Simulation summary

Task: estimate the BEEF-vdW result for LiCuGa2Se4 (space group I-42m, No. 121).
Answer: calculated lowest direct band-gap energy E_dir 0.456 eV

Task: estimate the HSE06 hybrid DFT result for NaInSeTe (space group I212121, No. 24).
Answer: calculated lowest direct band-gap energy E_dir 2.249 eV

Task: estimate the r²SCAN+D3(BJ) result for CdSiPAs (space group I212121, No. 24) (on the lattice of MgSiPAs).
Answer: calculated lowest direct band-gap energy E_dir 1.288 eV

Q: What does rVV10 give for Hf2SnSSe5 (space group P3m1)?
A: The calculated lowest direct band-gap energy E_dir is 0.912 eV.

Q: What does PBE0 give for SrCaYAgSe4 (space group P2/m, No. 10) (+1.6% biaxial strain in the (001) plane, other dimensions held)?
A: The calculated lowest direct band-gap energy E_dir is 2.998 eV.

Task: estimate the GW (G0W0@HSE06) result for Cu2Ga2Se3S (space group C2, No. 5) (at 3 GPa).
Answer: calculated lowest direct band-gap energy E_dir 1.708 eV
Measurements on CuGaS0.5Se1.5 (alloy, I-42d) at ambient pressure find a band gap of 1.87 eV (experimental value quoted from Samanta).

Task: estimate the HSE06 hybrid DFT result for Hg2SnSiP4 (space group I-4, No. 82).
Answer: calculated lowest direct band-gap energy E_dir 1.173 eV

Q: What does HSE06 hybrid DFT give for scandium oxysulfide (Sc2O2S) (space group P63/mmc, No. 194)?
A: The calculated lowest direct band-gap energy E_dir is 3.815 eV.

Q: What does HSE06 hybrid DFT give for Mg3ZnO4 (space group Pm-3m, No. 221)?
A: The calculated lowest direct band-gap energy E_dir is 5.308 eV.

Q: What does HSE06 hybrid DFT give for zinc-blende AlP (space group F-43m) (-1% biaxial strain in the (110) plane)?
A: The calculated lowest direct band-gap energy E_dir is 4.305 eV.
When unstrained AlP (F-43m) is measured, the smallest direct gap is 3.62 eV.

Task: estimate the HSE06 hybrid DFT result for RbPS3 (space group Immm).
Answer: calculated lowest direct band-gap energy E_dir 2.749 eV

Task: estimate the HSE06 hybrid DFT result for magnesium oxide (MgO) (+1.2% biaxial strain in the (110) plane).
Answer: calculated lowest direct band-gap energy E_dir 6.328 eV
When unstrained MgO (Fm-3m) is measured, the band gap is 7.8 eV.

Q: What does evGW0@r²SCAN give for Mg5SSeTe3 (space group R3m) (-1.6% uniaxial strain along [0001])?
A: The calculated lowest direct band-gap energy E_dir is 3.327 eV.

Task: estimate the HSE12s result for AgGaSe2O8 (space group C2/m, No. 12).
Answer: calculated lowest direct band-gap energy E_dir 4.179 eV

Task: estimate the PBEsol+SOC result for KGaSnS4 (space group I-4).
Answer: calculated lowest direct band-gap energy E_dir 2.442 eV
Measurements on KGaSnS4 (cubic, Pa-3) find a band gap of 2.1 eV.

Q: What does r2SCAN meta-GGA give for trigonal silver dicyanamide (space group P3121, No. 152) (+6.75% shear strain between [0001] and [11-20])?
A: The calculated lowest direct band-gap energy E_dir is 3.587 eV.

Q: What does HISS give for Zn2Hg2SeTe3 (space group P3m1, No. 156) (-1.6% biaxial strain in the (10-10) plane)?
A: The calculated lowest direct band-gap energy E_dir is 0.657 eV, the total energy per atom referenced to zero strain is 4.548 meV/atom and the mean in-plane stress σ_∥ (positive = tensile) is -1.496 GPa.

Task: estimate the HSE06 hybrid DFT result for CsKPdC2 (space group P3m1).
Answer: calculated lowest direct band-gap energy E_dir 2.507 eV

Task: estimate the vdW-DF-cx result for Rb2I2BrCl (space group Cm, No. 8) (+2.25% shear strain between [001] and [010]).
Answer: calculated lowest direct band-gap energy E_dir 2.007 eV

Task: estimate the sX-LDA result for CdZn3Se4 (space group Pmm2, No. 25).
Answer: calculated lowest direct band-gap energy E_dir 1.891 eV
Experiment gives CdZn3Se4 (alloy, F-43m) a band gap of 2.46 eV (film, 15 K, photoluminescence).

Task: estimate the evGW0@PBEsol result for Cd2Mg3S3Se2 (space group Imm2, No. 44).
Answer: calculated lowest direct band-gap energy E_dir 3.072 eV

Q: What does r2SCAN meta-GGA give for CsRbLi2TiSe4 (space group P2, No. 3)?
A: The calculated lowest direct band-gap energy E_dir is 2.280 eV.

Q: What does HSE06 hybrid DFT give for HgGa4As4S (space group R3m, No. 160)?
A: The calculated lowest direct band-gap energy E_dir is 1.060 eV and the hole eff. mass (directional harmonic avg.) is 0.141 mₑ.

Task: estimate the HSE06 hybrid DFT result for Y6WO12 (space group R-3, No. 148) (+2.4% uniaxial strain along [0001], other dimensions held).
Answer: calculated lowest direct band-gap energy E_dir 4.811 eV, total energy per atom referenced to zero strain 6.067 meV/atom and uniaxial stress (tension positive) 5.774 GPa

Q: What does HSE06 hybrid DFT give for Mg2Sc2MoWO8 (space group C2/m, No. 12) (+1.5% uniaxial strain along [010], other dimensions held) (remark: not the ground state)?
A: The calculated lowest direct band-gap energy E_dir is 1.934 eV, the largest local spin magnetic moment μ_spin is 1.716 μB, the total energy per atom referenced to zero strain is 2.439 meV/atom and the uniaxial stress (tension positive) is 4.412 GPa.

Task: estimate the HISS+SOC result for InAl7N8 (space group P3m1, No. 156) (on the lattice of GaAl7N8).
Answer: calculated lowest direct band-gap energy E_dir 3.439 eV

Task: estimate the evGW0@PBEsol result for silicon carbide (SiC) (space group Pmm2, No. 25).
Answer: calculated lowest direct band-gap energy E_dir 1.278 eV
Experiment gives SiC (3C, F-43m) a smallest direct gap of 6.0 eV (298 K).

Q: What does GW (G0W0@HSE06) give for MgBi4O8 (space group P-1, No. 2) (+2% biaxial strain in the (001) plane)?
A: The calculated lowest direct band-gap energy E_dir is 2.589 eV.

Task: estimate the DFT-LDA result for Cs2RbAlF6 (space group Fm-3m, No. 225).
Answer: calculated lowest direct band-gap energy E_dir 6.448 eV

Task: estimate the PBEsol0 result for B5P3Sb2 (space group R3m).
Answer: calculated lowest direct band-gap energy E_dir 2.630 eV

Q: What does DFT (PBEsol) give for Cd2GaPN4 (space group Pmn21)?
A: The calculated lowest direct band-gap energy E_dir is 0.781 eV.

Task: estimate the SCAN+rVV10 result for LaZnPO (space group R-3m, No. 166).
Answer: calculated lowest direct band-gap energy E_dir 1.401 eV
In the lab, LaZnPO (P4/nmm) shows a band gap of 1.5 eV (approximate).